First-principles data

crystal, space group, theory, volume [Å³/atom], lab value
cubic NaSb, F-43m, PBE+D3(BJ), 40.2, NaSb (P21/c): volume 29.80 Å³/atom (diffraction)